First-principles data

With LDA, we obtain for Bi4TeSe3 in R-3m (+1% biaxial strain in the (0001) plane) a calculated band gap of 0.00 eV.
Calculations on Ba2Ti2Se3Te3 in P-6m2 with PBE yield a D_calc of 5.538 g cm⁻³, an average nearest-neighbor distance ⟨dNN⟩ of 2.861 Å, a unit cell dimension a of 7.406 Å, a unit-cell parameter c of 6.249 Å and a Ti-site bond length averaged over the 8 nearest neighbours of 2.790 Å.
With PBEsol, we obtain for Ti9ZrGe6 in Amm2 (biaxially strained by -0.8% in the (010) plane) a distance from Zr to its farthest first-shell neighbor of 3.238 Å and a strain perpendicular to the (010) plane of 0.509 %.
With PBEsol, we obtain for MgSi in Cmcm a D(E) averaged from about 0.2 eV below to about 0.2 eV above EF of 0.371 states/eV per atom and an average Fermi velocity of 7.248 10⁵ m/s.
With r2SCAN+D3(BJ), we obtain for a 2D sheet of GaTlSSe (remark: doubtful) an electron affinity χ of 5.06 eV.
Calculations on Nb2HfSnS8 in P3m1 with LDA yield a calculated band gap of 0.00 eV.
Calculations on NiTiGeSi in Pmn21 with PBEsol yield a D(E) averaged from about 0.2 eV below to about 0.2 eV above EF of 0.329 states/eV per atom.
Calculations on rock-salt NaBr in Fm-3m (+3% uniaxial strain along [001]) with PBE0@PBE yield a calculated band gap of 5.89 eV. As measured, unstrained NaBr (NaCl structure, Fm-3m) has a band gap of 7.5 eV.
Calculations on ZnPbSeTe in P3m1 with HSE06 yield a calculated band gap of 1.20 eV.
Calculations on zircon-type ScPO4 in I41/amd (+0.75% [110] uniaxial strain) with PET-OMat-S (machine-learned potential) yield a volume of 10.8 Å3/atom. In the lab, unstrained ScPO4 (I41/amd) shows a volume of 10.43 Å³/atom (diffraction).
With MACE-MPA-0 (machine-learned potential), we obtain for PbSrF4 in R-3m ((0001)-plane biaxial strain: +2%, cell clamped out of plane) a strain energy of 5.979 meV/atom and a mean in-plane stress σ∥ (positive = tensile) of 2.600 GPa.
With r²SCAN, we obtain for Re3Ir in I4/mmm (-2% biaxial strain in the (001) plane) a D(E) averaged from about 0.2 eV below to about 0.2 eV above EF of 0.679 states/eV per atom, an average Fermi velocity of 6.050 10⁵ m/s, a strain energy of 26.59 meV/atom and a mean in-plane stress σ∥ (positive = tensile) of -15.30 GPa.
Calculations on BaO6BrCl in Cc (biaxially strained by +1.6% in the (010) plane) with PBEsol (remark: doubtful) yield a mh* (harmonic average over directions) of 6.668 m_0.
With revPBE, we obtain for NiSi2 in Fm-3m a C44 of 67.96 GPa.
Calculations on HfTiV2O8 in P2 with PW91 yield a magnetic moment of 0.17 μB/atom.
Calculations on In2RuLi in Fm-3m (biaxially strained by +1.5% in the (110) plane) with PBE yield a lowest zone-center optical phonon frequency (negative if imaginary) of 120.9 1/cm.